formula, space group, case, method, remark, computed E_gap [eV], observed
trigonal GeSi11, "P31m, #157", -, MN12-SX, -, 0.86, -
monoclinic LuTaS4, "P2/m, #10", lattice fixed to that of ScTaS4, BEEF-vdW, doubtful: the gap is so narrow that the bands may be crossed or inverted, 0.10, -
N-niobia, -, -, M08-SO, -, 6.29, Nb2O5 (phase not stated): band gap = 3.4 eV (n-type)
LaCrO4, I41/a, spins ferromagnetic, TASK, -, 0.00, -
trigonal Nb3Co8Pt, "P3m1, #156", at a pressure of 9 GPa, r²SCAN, -, 0.00, -
trigonal Lu2Ge2O5, "P-3m1, #164", lattice fixed to that of Sc2Ge2O5, SG4, -, 0.74, -
monoclinic Bi3SbS3, "P2_1/m, #11", biaxially strained by -2% in the (100) plane, revM06, -, 2.32, -
triclinic C6H8Cl4Hg2N2, "P-1, #2", -, HSE06+D3(BJ), -, 4.11, -
SrPdAs, P-6m2, -, sX-LDA, -, 0.00, -
Ti3Mn5Co3Zn, P3m1, -, r²SCAN, doubtful, 0.00, -
trigonal HgZnSi2O6, "P3m1, #156", -, OFR2, -, 0.00, -
monoclinic W16AgAu, "C2/m, #12", -, r²SCAN, -, 0.00, -
monoclinic PtPd3Ge4, "Pm, #6", -, DFT-LDA, -, 0.00, -
orthorhombic Mo3ReS6Te2, "Imm2, #44", biaxially strained by -0.75% in the (010) plane, r²SCAN+D3(BJ), -, 0.00, -
monoclinic Sr4MgZnSb4, "Cm, #8", biaxially strained by -1.5% in the (001) plane, r²SCAN, -, 1.00, -
WS2, P-6m2, at 1.5 GPa, rev-vdW-DF2, -, 1.19, "WS2 (P-6m2): optical gap = 2.0 eV (film, 1 layer, photoluminescence)"
orthorhombic Ni2AlIn, "Pmma, #51", -, HSE, -, 0.00, -
cubic Y2V2O7, "Fd-3m, #227", biaxially strained by +1.5% in the (111) plane, GGA-PBEsol, -, 0.00, -
monoclinic SbAs3Se6, "P2_1/m, #11", -, HSE06+D3, -, 0.92, -
orthorhombic Ga4SeS3, "Cmmm, #65", -, r²SCAN, -, 0.00, -
monoclinic C2N4O4Te3, "C2/c, #15", -, rVV10, -, 0.33, -
CuAgBiF8, Cm, -, HSE, -, 1.48, -
cubic MnGa4, "Im-3m, #229", shear strain of +3% between the [110] and [001] directions, PBEsol+DMFT, not the ground state, 0.00, "unstrained MnGa4 (Im-3m): band gap = 0 eV (a metal, no gap)"
tetragonal LuAsSb, "P4/nmm, #129", lattice fixed to that of CeAsSb, GGA-PBEsol, -, 0.00, -